Computed values

According to hybrid DFT (HSE06), Te substituting for I in Sr2H2BrI (P4mm) (1 in 8) has a calculated maximum gap around the Fermi energy of 2.848 eV, a calculated energy separation between the highest filled and lowest empty states of 1.349 eV, a total magnetic moment per cell of 1 μB and a maximum local spin moment of 0.631 μB.

At the DFT (LDA) level, a neutral missing bromine atom in HgC<sub>4</sub>N<sub>2</sub>H<sub>4</sub>Br<sub>2</sub> (C2/m, No. 12) (26-atom cell) shows a calculated maximum gap around the Fermi energy of 1.058 eV and a calculated energy separation between the highest filled and lowest empty states of 0.000 eV.

According to DD-RSH-CAM, F6 K1 Mn1 Rb2 (I4/m, No. 87) has a calculated maximum gap around the Fermi energy of 9.614 eV, a calculated energy separation between the highest filled and lowest empty states of 9.614 eV and a maximum local spin moment of 3.848 μB.

At the hybrid DFT (HSE06) level, scandium at the barium position in cubic BaSnO<sub>3</sub> (25% Sc) shows a calculated maximum gap around the Fermi energy of 2.740 eV and a calculated energy separation between the highest filled and lowest empty states of 0.000 eV. When undoped BaSnO3 (perovskite, Pm-3m) is measured, the band gap is 3.0 eV (approximate).

According to hybrid DFT (HSE06), Bi substituting for Mo in wolframite-type MgMoO4 (P2/c) (1 in 4) has a calculated maximum gap around the Fermi energy of 2.761 eV, a calculated energy separation between the highest filled and lowest empty states of 0.000 eV, a total magnetic moment per cell of 1 μB and a maximum local spin moment of 0.385 μB. In experiments on MgMoO4 (C2/m), the optical gap is 4.97 eV (the energy at which the edge's Urbach tails converge, from 100 to 500 K, by optical absorption, on a single crystal).

According to r2SCAN+D3(BJ)-ATM, a neutral oxygen self-interstitial in Al4 O7 V1 (Cmcm, No. 63) (24-atom cell) (remark: doubtful) has a calculated maximum gap around the Fermi energy of 1.345 eV.

According to DFT (r2SCAN), a neutral missing scandium atom in In1 N7 Sc6 (R-3, No. 148) (28-atom cell) (remark: doubtful: the moment doesn't fit the electron count, so bands are partly filled on this k-mesh) has a calculated maximum gap around the Fermi energy of 1.300 eV and a calculated energy separation between the highest filled and lowest empty states of 0.000 eV.

At the DFT-PBEsol level, gold at the magnesium position in wolframite-type MgWO<sub>4</sub> (1 in 4) (remark: doubtful: the moment doesn't fit the electron count, so bands are partly filled on this k-mesh) shows a calculated maximum gap around the Fermi energy of 1.221 eV and a calculated energy separation between the highest filled and lowest empty states of 0.000 eV. Experimentally, MgWO4 (P2/c) has an optical gap of 4.17 eV (at an unstated temperature, by ultraviolet–visible spectroscopy, on a sample made by solid-state reaction).

According to hybrid DFT (HSE06), P substituting for Se (site 2 of 5) in a sheet of W2Mo3Se10 (1 in 20) has a calculated maximum gap around the Fermi energy of 1.127 eV, a calculated energy separation between the highest filled and lowest empty states of 0.474 eV and a total magnetic moment per cell of 1 μB.

According to DD-r2SCANH, nickel at the niobium position in tetragonal KNbO<sub>3</sub> (25% Ni) has a calculated maximum gap around the Fermi energy of 1.103 eV and a calculated energy separation between the highest filled and lowest empty states of 0.000 eV.

According to hybrid DFT (HSE06), boron at the zinc position (site 2 of 2) in Cd1 Te3 Zn2 (C222<sub>1</sub>, No. 20) (1 in 8) has a calculated maximum gap around the Fermi energy of 0.892 eV, a total magnetic moment per cell of 1 μB and a maximum local spin moment of 0.180 μB.

At the hybrid DFT (HSE06) level, arsenic at the selenium position (3-fold site) in gamma-Sr<sub>2</sub>GeSe<sub>4</sub> (1 in 16) shows a calculated maximum gap around the Fermi energy of 1.199 eV, a calculated energy separation between the highest filled and lowest empty states of 1.199 eV, a total magnetic moment per cell of 1 μB and a maximum local spin moment of 0.401 μB. Experiment gives undoped Sr2GeSe4 (Ama2) a band gap of 2.0 eV (optical).

According to MN12-SX, Ga substituting for Tl in AuTlBr4 (C2/m) (20% Ga) has a calculated maximum gap around the Fermi energy of 1.794 eV and a calculated energy separation between the highest filled and lowest empty states of 1.794 eV.

At the DD-r2SCANH level, a neutral Re vacancy in NiRe2O8 (P-3m1) (33-atom cell) shows a calculated maximum gap around the Fermi energy of 3.894 eV, a calculated energy separation between the highest filled and lowest empty states of 3.894 eV, a total magnetic moment per cell of 7 μB and a maximum local spin moment of 1.797 μB.

At the DFT (r2SCAN) level, nitrogen at the phosphorus position (site 3 of 3) in As3 Ga1 In5 P3 (Pmm2, No. 25) (1 in 6) shows a calculated maximum gap around the Fermi energy of 0.217 eV and a calculated energy separation between the highest filled and lowest empty states of 0.217 eV.

According to DD-r2SCANH, germanium at the bismuth position in Bi1 O3 Y1 (C2/c, No. 15) (1 in 8) has a calculated maximum gap around the Fermi energy of 3.146 eV, a calculated energy separation between the highest filled and lowest empty states of 3.146 eV, a total magnetic moment per cell of 1 μB and a maximum local spin moment of 0.340 μB. In experiments on Bi1 O3 Y1 (defective fluorite-type cubic, Fm-3m), the smallest direct gap is 3.6 eV (film, spectroscopic ellipsometry and optical transmission).